Bulk modulus, by material and method

ε-FeO(OH)
- calculated, r²SCAN+U: 145 GPa
- calculated, r2SCAN: 137 GPa
- calculated, r²SCAN+rVV10: 145 GPa
- expt.: 135 GPa (synchrotron X-ray diffraction)
- expt.: 142.8 GPa (powder, energy-dispersive XRD in a multi-anvil press)

anticotunnite Cs2S
- calculated, r²SCAN+U+rVV10: 17 GPa
- calculated, r²SCAN+rVV10: 17.1 GPa
- expt.: 6.7 GPa

orthorhombic I (Cmce)
- calculated, r²SCAN+rVV10: 14 GPa
- expt.: 8.4 GPa (piston-cylinder compression)
- expt.: 8.37 GPa (298 K, isothermal)
- expt.: 8.703 GPa (piston displacement)

stishovite (SiO2)
- calculated, PBE: 269.9 GPa
- calculated, SevenNet-0 (machine-learned potential): 310.2 GPa
- calculated, rigid-ion Morse (force field): 297.3 GPa
- calculated, r²SCAN+D3(BJ)-ATM: 315.7 GPa
- calculated, LDA: 313 GPa
- calculated, r2SCAN: 310 GPa
- calculated, PET-OMAD-S (machine-learned potential): 281.1 GPa
- calculated, PBEsol: 293.9 GPa
- expt.: 302 GPa (stishovite)